Simulation summary

PET-OMAD-S (machine-learned potential) gives SrYAg2 (P4/mmm) an atomic volume of 25.6 Å^3/atom.
DFT (PBEsol) predicts that yttrium pyrogermanate (Y2Ge2O7) (#12) has an atomic volume of 14.0 Å^3/atom. In the lab, Y2Ge2O7 (P43212) shows a volume of 13.01 Å³/atom (295 K, diffraction).
HSE03 gives PtAgCu3 (#160) an atomic volume of 13.9 Å^3/atom.
r2SCAN+rVV10 gives HfSnS2Te2 (#164) an atomic volume of 26.5 Å^3/atom.
r2SCAN meta-GGA predicts that CdSnPAs (I212121) (-2% biaxial strain in the (100) plane) has an atomic volume of 26.4 Å^3/atom.
PET-OMAD-S (machine-learned potential) gives CaCu4P2 (R-3m) an atomic volume of 14.3 Å^3/atom.
DFT-LDA gives ordered K0.2Na0.8Cl (#166) an atomic volume of 22.1 Å^3/atom.
PET-MAD-S 1.6 (machine-learned potential) predicts that lead hafnate (PbHfO3) (#160) (at p = 15 GPa) has an atomic volume of 13.2 Å^3/atom. Measurements on PbHfO3 (Pbam) at ambient pressure find a volume of 13.97 Å³/atom (diffraction).